Fe$_{3}$Pd (space group No. 166) was studied in r2SCAN, where its volume per atom equals 12.9 Å^3/atom. Measurements on Fe3Pd (Pm-3m) find a volume of 13.91 Å³/atom (diffraction).